Computed values

According to hybrid DFT (HSE06), orthorhombic GeOsS (Pmn2₁) has a calculated E_g of 1.42 eV.
According to DFT (r2SCAN), Ir5CuZn2B2 (P4/mbm) has a calculated E_g of 0.00 eV.
Measurements on LiGaO2 (Pna21) find a band gap of 5.2 eV. At the hybrid DFT (HSE06) level, alpha-lithium gallate shows a calculated E_g of 5.95 eV.
At the DFT (r2SCAN) level, orthorhombic rhodium silicide (RhSi) (Pnma) shows a calculated E_g of 0.00 eV.
At the r²SCAN+rVV10 level, hexagonal BaHSeI (P6₃mc) shows a calculated E_g of 3.55 eV.
At the hybrid DFT (HSE06) level, cubic KBaAs (potassium barium arsenide) (F-43m) shows a calculated E_g of 1.58 eV.
According to DFT (r2SCAN), rhombohedral NaLi₂GaF₆ (sodium lithium gallium fluoride) (R3) has a calculated E_g of 7.50 eV.
In the lab, MgSc2Se4 (Fd-3m) shows a band gap of 2.3 eV (powder, optical absorption). According to DD-r²SCANH with spin-orbit coupling, spinel magnesium scandium selenide (Fd-3m) has a calculated E_g of 2.26 eV.
According to hybrid DFT (HSE06), orthorhombic potassium tritelluride (K₂Te₃) (Immm) has a calculated E_g of 1.29 eV.
Experiment gives CuCl (γ) a band gap of 3.4 eV (direct). At the hybrid DFT (HSE06) level, trigonal copper(I) chloride (CuCl) (P3₁21) shows a calculated E_g of 3.59 eV.
According to r²SCAN+rVV10, tetragonal BiAlSCl₄ (I-4) has a calculated E_g of 3.23 eV.
According to hybrid DFT (HSE06), monoclinic CsAgAu₂S₂ (cesium silver gold sulfide) (C2/m) has a calculated E_g of 2.32 eV.
When Ni3CuN (Pm-3m) is measured, the band gap is 0 eV (perovskite, a metal, no gap). According to DFT (r2SCAN), cubic Ni₃CuN (nickel copper nitride) (Pm-3m) has a calculated E_g of 0.00 eV.
According to DFT (r2SCAN), cubic Lu-Pt compound LuPt (Pm-3m) has a calculated E_g of 0.00 eV.
At the DFT (r2SCAN) level, tetragonal Ag-Hg-Pb compound AgHgPb₄ (I422) shows a calculated E_g of 0.00 eV.
According to hybrid DFT (HSE06), monoclinic KAgV₂O₆ (potassium silver vanadium oxide) (C2/c) has a calculated E_g of 3.34 eV.